Calculated properties

Within PBE+D3(BJ), ordered GaTe0.5Se0.5 (space group No. 187) (4 GPa) is found to have an average volume per atom of 24.7 A^3/atom.
Within PBE+D3(BJ), HgSe2 (space group No. 205) (in the HgS2 lattice) is found to have a min. optical phonon freq. at Γ (imag. as negative) of -35.96 cm^-1.
MnFePtCo5 (space group No. 47) (uniaxial strain ε = -1.2% along [001]) was studied in BLYP, where its calculated bandgap equals 0.00 eV.
TaC (tantalum(IV) carbide) (space group No. 156) (8 GPa) was studied in r2SCAN, where its average volume per atom equals 13.5 A^3/atom. When TaC (Fm-3m) at ambient pressure is measured, the volume is 11.04 Å³/atom (diffraction).
Within PBE, La2TeO6 (lanthanum orthotellurate) (space group No. 148) is found to have a min. optical phonon freq. at Γ (imag. as negative) of 62.06 cm^-1, a mean clamped-ion dielectric constant of 4.168, a long-wavelength index of refraction (isotropic average) of 2.042 and a signed birefringence (nε − nω) of -0.047.
Within r2SCAN+D3(BJ), Be4I5Br3 (space group P1) is found to have a lattice constant a of 6.921 Å, a cell length b of 6.945 Å, a length of lattice vector c of 8.334 Å, a crystal density of 3.932 g/cm3, a nearest-neighbor distance averaged over all atoms of 2.287 Å and a d_min(Be–first shell) of 2.192 Å.
Within RPBE, Ta2RuFe (space group No. 123) is found to have a magnetic moment per atom of 0.35 Bohr magnetons per atom.
Sn2HfTiO6 (space group No. 225) was studied in AM05, where its average volume per atom equals 12.8 A^3/atom.
Within SevenNet-l3i5 (machine-learned potential), Nb2CN (space group No. 123) is found to have an average volume per atom of 11.3 A^3/atom.
MgHg2SnO5 (space group No. 156) was studied in PBE+D3(BJ), where its formation enthalpy equals -1.00 eV/atom.
Within PET-MAD-S 1.6+D3(BJ) (machine-learned potential), In8Te2Se3S3 (space group No. 156) (uniaxial strain ε = -0.8% along [1-100]) is found to have an average volume per atom of 29.5 A^3/atom.
Within HSE06@PBE, LiSbHf2O6 (space group No. 121) is found to have a calculated lowest direct bandgap of 2.756 eV.